Simulation summary

* SnTe in P63/mmc: PET-MAD-S 1.6 (machine-learned potential) VRH shear modulus G 19.07 GPa, polycrystalline Young's modulus (Hill) 48.95 GPa, C11 50.82 GPa, C12 28.19 GPa, C13 29.08 GPa, C33 67.98 GPa; vs experiment: SnTe (Fm-3m): shear modulus = 20.8 GPa (isotropic average of measured elastic constants), Young's modulus = 51.2 GPa (ultrasonic pulse echo)
* Ba3AsClBr2 in P4/mmm, on the lattice of Sr3AsClBr2: PBEsol VRH shear modulus G 18.88 GPa, polycrystalline Young's modulus (Hill) 51.05 GPa, C11 144.4 GPa, C12 15.79 GPa, C13 14.11 GPa
* Pt9CrSc2 in P4/mmm: PET-OMat-S (machine-learned potential) VRH shear modulus G 86.81 GPa, polycrystalline Young's modulus (Hill) 226.6 GPa, C11 270.7 GPa, C12 157.1 GPa, C13 152.8 GPa, C33 276.0 GPa
* Al4CoY in Cmcm: PET-OMat-S (machine-learned potential) VRH shear modulus G 56.78 GPa, polycrystalline Young's modulus (Hill) 140.8 GPa, Voigt-Reuss-Hill Poisson ratio ν_VRH 0.240, polycrystalline longitudinal sound velocity 6.363 km s⁻¹, v_t (polycrystal) 3.720 km s⁻¹, θ_D from elastic constants 475.3 K
* C34H24O2 in C2/c: rVV10 VRH shear modulus G 4.98 GPa, polycrystalline Young's modulus (Hill) 13.13 GPa, Voigt-Reuss-Hill Poisson ratio ν_VRH 0.318
* Al4Ni2CoMn in P4/mmm: MACE-MPA-0 (machine-learned potential) VRH shear modulus G 80.32 GPa, polycrystalline Young's modulus (Hill) 204.4 GPa, C11 284.8 GPa, C12 59.50 GPa, C13 115.7 GPa, C33 199.1 GPa
* W7BaO9 in P4/mmm: PET-OMAD-S (machine-learned potential) VRH shear modulus G 108.2 GPa, polycrystalline Young's modulus (Hill) 283.2 GPa, C11 538.0 GPa, C12 140.9 GPa, C13 128.0 GPa, C33 386.3 GPa
* LaKBr4 in P4/mmm: PET-MAD-S 1.6 (machine-learned potential) VRH shear modulus G 12.25 GPa, polycrystalline Young's modulus (Hill) 31.83 GPa, C11 51.51 GPa, C12 30.42 GPa, C13 10.62 GPa, C33 39.57 GPa
* Hf3VRh4 in I4/mmm: PET-OMat-S (machine-learned potential) VRH shear modulus G 45.33 GPa, polycrystalline Young's modulus (Hill) 125.5 GPa, C11 236.1 GPa, C12 135.0 GPa, C13 165.0 GPa, C33 234.9 GPa
* NbCuO3 in P2_1/c: MACE-MPA-0+D3(BJ) (machine-learned potential) VRH shear modulus G 48.04 GPa, polycrystalline Young's modulus (Hill) 130.8 GPa, Voigt-Reuss-Hill Poisson ratio ν_VRH 0.362, polycrystalline longitudinal sound velocity 6.094 km s⁻¹, v_t (polycrystal) 2.836 km s⁻¹, θ_D from elastic constants 422.9 K
* InK2SbI6 in R3: PET-OMAD-S (machine-learned potential) VRH shear modulus G 2.25 GPa, polycrystalline Young's modulus (Hill) 6.32 GPa, C11 19.22 GPa, C12 11.96 GPa, C13 11.65 GPa, C33 9.95 GPa
* chromium diarsenide in Cmc2_1: PET-OMat-S (machine-learned potential) VRH shear modulus G 67.91 GPa, polycrystalline Young's modulus (Hill) 172.2 GPa, relative energy E_rel (reference: C2/m structure) 54.59 meV atom⁻¹, Voigt-Reuss-Hill Poisson ratio ν_VRH 0.268, polycrystalline longitudinal sound velocity 5.439 km s⁻¹, v_t (polycrystal) 3.064 km s⁻¹